Computed values

PBEsol0 run on Al4InN5 (space group R-3m) finished: calculated band gap = 4.93 eV; vs experiment: Al0.8In0.2N (alloy, P63mc): band gap 4.44 eV (film, in the basal plane, 300 K, spectroscopic ellipsometry)